{"formula": "As1 Ga1 In3 Sb3", "sg": "R3m, No. 160", "xc": "SevenNet-l3i5 (machine-learned potential)", "c44 [GPa]": 13.49, "VRH Poisson's ratio": 0.320, "empirical-model Hv [GPa]": 2.267, "aggregate compressional wave velocity VP [km s⁻¹]": 3.259, "transverse elastic wave velocity in the polycrystal [km s⁻¹]": 1.676, "Debye temperature (elastic) [K]": 173.9}
{"formula": "LiNbO3-type MgTiO₃", "sg": "R3c, No. 161", "experiment": "MgTiO3 (R-3): Debye temperature 687 K (from elastic constants, from the density and sound velocities measured by Liebermann); MgTiO3 (ilmenite structure, R-3): longitudinal speed of sound 8.38 km/s (polycrystal), transverse speed of sound 4.49 km/s (polycrystal)", "xc": "MACE-MPA-0+D3(BJ) (machine-learned potential)", "c44 [GPa]": 71.68, "VRH Poisson's ratio": 0.286, "aggregate compressional wave velocity VP [km s⁻¹]": 8.383, "transverse elastic wave velocity in the polycrystal [km s⁻¹]": 4.588, "Debye temperature (elastic) [K]": 699.3}
{"formula": "Br2 Cs1 K1 O8", "sg": "R3̄m, No. 166", "xc": "r²SCAN", "c44 [GPa]": 8.49, "VRH Poisson's ratio": 0.331, "aggregate compressional wave velocity VP [km s⁻¹]": 2.680, "transverse elastic wave velocity in the polycrystal [km s⁻¹]": 1.347, "Debye temperature (elastic) [K]": 170.3}
{"formula": "Cd3 S2 Te3 Zn2", "sg": "R3m, No. 160", "xc": "Stillinger-Weber (force field)", "c44 [GPa]": 22.66, "VRH Poisson's ratio": 0.317, "aggregate compressional wave velocity VP [km s⁻¹]": 4.025, "transverse elastic wave velocity in the polycrystal [km s⁻¹]": 2.085, "Debye temperature (elastic) [K]": 230.1}
{"formula": "Fe1 La3 Mn1 O14 Sb3", "sg": "R3̄m, No. 166", "xc": "SevenNet-0 (machine-learned potential)", "c44 [GPa]": 68.84, "highest zone-center phonon frequency of the computed cell [cm-1]": 677.3, "mixing enthalpy with respect to R3̄m La₃Mn₂Sb₃O₁₄ and R3̄m La₃Fe₂Sb₃O₁₄ [meV per atom]": 2.380, "VRH Poisson's ratio": 0.298, "aggregate compressional wave velocity VP [km s⁻¹]": 6.164, "transverse elastic wave velocity in the polycrystal [km s⁻¹]": 3.306}
{"formula": "Ir5 Ru4 V4", "sg": "I4/m, No. 87", "xc": "PET-MAD-S 1.6 (machine-learned potential)", "c44 [GPa]": 186.1, "VRH Poisson's ratio": 0.298, "aggregate compressional wave velocity VP [km s⁻¹]": 5.466, "transverse elastic wave velocity in the polycrystal [km s⁻¹]": 2.930, "Debye temperature (elastic) [K]": 406.2}
{"formula": "Cu4 Ge2 Ti3", "sg": "P6̄2m, No. 189", "xc": "MACE-MPA-0 (machine-learned potential)", "c44 [GPa]": 79.73, "VRH Poisson's ratio": 0.306, "aggregate compressional wave velocity VP [km s⁻¹]": 5.598, "transverse elastic wave velocity in the polycrystal [km s⁻¹]": 2.959, "Debye temperature (elastic) [K]": 405.8}
{"formula": "Pd1 Rh4 Ta5", "sg": "P4/mmm, No. 123", "xc": "PET-OMat-S (machine-learned potential)", "c44 [GPa]": 101.7, "VRH Poisson's ratio": 0.362, "aggregate compressional wave velocity VP [km s⁻¹]": 4.567, "transverse elastic wave velocity in the polycrystal [km s⁻¹]": 2.123, "Debye temperature (elastic) [K]": 282.4}